First-principles data

We ran DFT (PBE) on filled skutterudite LaRu4P12 and found that its V/N is 15.7 Å3/atom. When Sr2CaMoO6 in No. 225 (at 4.5 GPa) is calculated with DFT (PBE), the electron effective mass m* is 0.86 m_0. We ran DFT (PBE) on a 2D slab of GaSbSeTe2 and found that its computed band gap Eg is 0.16 eV. We ran PET-OMat-S (machine-learned potential) on Al6N5As in No. 156 and found that its second-order elastic constant C11 is 271.4 GPa, its second-order elastic constant C12 is 95.82 GPa, its second-order elastic constant C13 is 37.19 GPa, its second-order elastic constant C33 is 114.4 GPa and its second-order elastic constant C44 is -277.9 GPa. When W6HgSiSe6 in No. 174 is calculated with WC, the V/N is 19.0 Å3/atom. When ordered Ge0.3Si0.7 in No. 8 (-0.8% uniaxial strain along [010]) is calculated with SevenNet-l3i5 (machine-learned potential), the total energy per atom referenced to zero strain is 0.507 meV per atom and the applied uniaxial stress (σ > 0 for tension) is -0.941 GPa. We ran r2SCAN meta-GGA on In3PSb2 in I4/mmm (+1.6% uniaxial strain along [100]) and found that its N(E) within ~0.2 eV of EF is 0.557 states/eV per atom, its total energy per atom referenced to zero strain is 1.264 meV per atom and its applied uniaxial stress (σ > 0 for tension) is 0.908 GPa. We ran DFT (PBEsol) on GdYTe2 in No. 187 (+2.4% biaxial strain in the (11-20) plane) and found that its total magnetic moment per atom is 2.11 μB/atom. When a 2D slab of MoTe2 (+1.2% biaxial strain in its plane) is calculated with DFT (PBEsol), the ionization potential is 4.99 eV. When S in P3121 (+2.4% biaxial strain in the (11-20) plane, other dimensions held) is calculated with PBE+D3(BJ), the total energy per atom referenced to zero strain is 6.287 meV per atom and the mean in-plane normal stress in the tension-positive convention is 1.784 GPa. We ran DFT (PBEsol) on C15 ZrZn2 in No. 227 (at 7.5 GPa) (remark: without LO-TO splitting) and found that its ω_max(Γ) is 305 cm-1. We ran DFT (PBEsol) on HfAl in No. 187 and found that its N(E) within ~0.2 eV of EF is 1.092 states/eV per atom and its average Fermi velocity is 3.743 10⁵ m/s. We ran PBE+U on K2Y2V3O10 in No. 139 and found that its V/N is 12.8 Å3/atom. When InGaSe2 in P-6m2 is calculated with PET-OMat-S+D3(BJ) (machine-learned potential), the V/N is 26.8 Å3/atom. We ran DFT (PBE) on Ta2VSi6 in No. 21 (+3% biaxial strain in the (001) plane, other dimensions held) and found that its N(E) within ~0.2 eV of EF is 0.399 states/eV per atom, its total energy per atom referenced to zero strain is 30.90 meV per atom and its mean in-plane normal stress in the tension-positive convention is 10.89 GPa. When ZnCl2 in No. 166 is calculated with PBE+D3(BJ), the V/N is 21.3 Å3/atom. As measured, ZnCl2 (P21/c) has a volume of 25.33 Å³/atom (diffraction).